| Formula | Space group | System | Method | Remark | Result | experiment |
|---|---|---|---|---|---|---|
| tetragonal ordered Sr0.8Ba0.2S | I4/mmm | - | r²SCAN | - | Debye temperature from elastic wave velocities 317.1 K | - |
| rhombohedral CaLa2PbO6 | R-3 | - | B3PW91 | - | calculated bandgap 4.48 eV | - |
| orthorhombic Sr3Al2Ge2 | Immm | -2.25% (100) biaxial strain, out-of-plane dimension fixed | r²SCAN | - | mean NN distance 2.862 Å; shortest Sr–neighbor distance in the first coordination shell 3.264 Å; distance from Sr to its farthest first-shell neighbor 3.557 Å | - |
| orthorhombic FeCoB2 | Imma | - | GGA-PBEsol | - | ρ_calc 7.366 g/cm³; mean NN distance 1.946 Å; unit-cell edge length a 2.880 Å; lattice parameter b 2.933 Å; lattice parameter c 14.56 Å; avg. NN distance at the Co site (7 neighbors) 2.104 Å | - |
| orthorhombic Rh5Cu2 | Immm | [001] axis strained uniaxially by -2.4% | HSE12s | - | calculated bandgap 0.00 eV | - |
| triclinic NbWB2 | P1 | 55% unlike-species pairs, P1 ordering | r²SCAN | - | heat of formation -0.63 eV/atom | - |
| tetragonal RhCoAl2 | P4/mmm | 67% unlike-species pairs, P4/mmm ordering | r²SCAN | doubtful: it includes the strain energy of another functional's geometry | heat of formation -0.86 eV/atom | - |
| tetragonal Sr4Al2C | I4_1/amd | at the lattice parameters of Sr4In2C | r²SCAN | - | N(E) within ~0.4 eV of E_F 0.857 states/eV per atom | - |
| orthorhombic Mg2Pt4B | Cmmm | at a pressure of 9 GPa | vdW-DF3-opt1 | - | calculated bandgap 0.00 eV | - |
| tetragonal CaLiBi | P4/nmm | - | GGA-PBEsol | - | average volume per atom 25.8 Å3/atom | - |
| monoclinic ordered MoTe1.75Se0.25 | Cm | - | rev-vdW-DF2 | - | average volume per atom 24.8 Å3/atom | - |
| orthorhombic ordered Co2HfSi1.5Ge0.5 | Amm2 | - | HSE | - | average volume per atom 13.2 Å3/atom | - |
| Ag6AsPS6 | R3 | at 0.5 GPa | r²SCAN | - | relative volume variation -1.524 % | - |
| triclinic C6H10Br2HgN2S4 | P-1 | - | DD-PBE0 | - | calculated bandgap 5.16 eV | - |
| In3GaAs4 | I4/mmm | at 1 GPa | MN15-L | - | calculated bandgap 0.00 eV | In0.75Ga0.25As (alloy, F-43m) at ambient pressure: band gap 0.57 eV (12 K, band-to-band photoluminescence peak) |
| monoclinic In3PAs2 | Pm | 50% unlike-species pairs, Pm ordering | r²SCAN | - | E − E(Pm order, 44% unlike pairs) 0.719 meV atom⁻¹ | - |
| MgAg2SnSe4 | I-42m | - | r²SCAN | - | heat of formation -0.58 eV/atom | - |
| monoclinic Ba2PbZr3O9 | C2 | ε_biax = +3.6% in the (100) plane | PET-OMat-S+D3(BJ) (machine-learned potential) | - | average volume per atom 15.6 Å3/atom | - |
| Sr3AsClBr2 | P4/mmm | -0.5% biaxial strain in the (001) plane | GGA-PBEsol | - | average volume per atom 32.6 Å3/atom | - |
| trigonal PbCdSe2 | P3m1 | at a pressure of 8 GPa | GGA-PBEsol | - | average volume per atom 27.7 Å3/atom | - |
| tetragonal MoFeIr2 | P4/mmm | [001] axis strained uniaxially by -1.2% | GGA-PBEsol | - | average volume per atom 13.2 Å3/atom | - |
| monoclinic Au3Ag4In2 | C2/m | - | SevenNet-l3i5 (machine-learned potential) | - | min. optical phonon freq. at Γ (imag. as negative) 37.93 1/cm | - |
| monoclinic OsGaO4 | P2_1/c | ε_biax = +1% in the (100) plane | vdW-DF-cx | - | calculated bandgap 0.00 eV | - |
| orthorhombic zirconium monoboride (ZrB) | Pnma | - | HSE | - | N(E) within ~0.2 eV of E_F 0.398 states/eV per atom; Voigt–Reuss–Hill shear modulus 162.1 GPa; E_Hill 378.8 GPa; Poisson's ratio (Voigt–Reuss–Hill average) 0.168; longitudinal wave velocity of the polycrystalline aggregate 8.033 km s⁻¹; S-wave velocity of the polycrystalline material 5.073 km s⁻¹ | - |